DFT results

crystal  symmetry  system  measured  functional  result
TiGeO4  Cmmm  -  -  r²SCAN  cell length a 6.388 Å; length of lattice vector b 6.425 Å; unit-cell edge length c 2.902 Å; density 5.144 g cm⁻³; mean nearest-neighbour distance 1.909 Å; shortest interatomic distance d_min 1.897 Å
GaSn  I-4m2, No. 119  Al_Sn, 1 in 16  -  PBE  cell length a 5.517 Å; unit-cell edge length c 3.118 Å; average of the 6 shortest interatomic distances from the doping site 2.805 Å; relative change in volume per atom -1.046 %
In3Ga3As5Sb  Pm  -  -  PBE  cell length a 7.434 Å; length of lattice vector b 4.275 Å; unit-cell edge length c 10.46 Å
monoclinic ZrO2  P21/c, No. 14  Nb_Zr, 1 in 8  -  PBE  cell length a 5.174 Å; length of lattice vector b 5.221 Å; unit-cell edge length c 5.376 Å; average of the 7 shortest interatomic distances from the doping site 2.138 Å; relative change in volume per atom -0.852 %
Y3Pd4  R-3  -  -  r²SCAN  cell length a 13.21 Å; unit-cell edge length c 5.734 Å
Re2S3Se  Pm  Cl substituting for Se, 1 in 4  -  PBE+D3(BJ)  cell length a 5.870 Å; length of lattice vector b 3.015 Å; unit-cell edge length c 6.461 Å; average of the 3 shortest interatomic distances from the doping site 2.782 Å; relative change in volume per atom 1.007 %
Sc2O3  C2/m  Cl substituting for O (4-fold site), 1 in 18  -  r²SCAN  cell length a 11.79 Å; length of lattice vector b 3.159 Å; unit-cell edge length c 6.951 Å; average of the 4 shortest interatomic distances from the doping site 2.521 Å; relative change in volume per atom 2.733 %
MoVS3Se  P3m1  -  -  PBE+D3(BJ)  cell length a 3.177 Å; unit-cell edge length c 12.05 Å
Na2MgSe2  P-4m2, No. 115  -  -  PBEsol  cell length a 4.555 Å; unit-cell edge length c 6.690 Å; density 2.730 g cm⁻³; mean nearest-neighbour distance 2.754 Å; average distance between Se and its 6 nearest neighbours 2.788 Å
In3P2As  I4/mmm, No. 139  Pb_In (next to 4 As and 2 P), 16.7% Pb  -  r²SCAN  cell length a 3.968 Å; unit-cell edge length c 16.81 Å; average of the 6 shortest interatomic distances from the doping site 2.827 Å; relative change in volume per atom 2.427 %
δ3-MoN  -  substitutional vanadium on the Mo site (site 2 of 2), 1 in 16  -  r²SCAN  cell length a 5.725 Å; unit-cell edge length c 5.616 Å; average of the 6 shortest interatomic distances from the doping site 2.119 Å; relative change in volume per atom -0.803 %
TaMoSSe3  P3m1, No. 156  -  -  PBE+D3(BJ)  cell length a 3.318 Å; unit-cell edge length c 12.48 Å
SnSi2Ge3  P3m1, No. 156  -  -  PBEsol  cell length a 4.055 Å; unit-cell edge length c 9.968 Å; density 4.595 g cm⁻³; mean nearest-neighbour distance 2.437 Å; closest contact distance among atoms other than hydrogen 2.391 Å
InAlPSb  P3m1, No. 156  -  -  PBE  cell length a 4.254 Å; unit-cell edge length c 7.136 Å
tetragonal Mn3Ga  -  -  a = 3.912, c = 7.097 Å (tetragonal D0_22, 300 K, X-ray diffraction)  PBEsol  cell length a 3.726 Å; unit-cell edge length c 6.951 Å
AgGaOSe  R3m, No. 160  -  -  PBE+D3(BJ)  cell length a 3.055 Å; unit-cell edge length c 25.05 Å; density 6.705 g cm⁻³; mean nearest-neighbour distance 2.402 Å; average distance between Ga and its 3 nearest neighbours 1.931 Å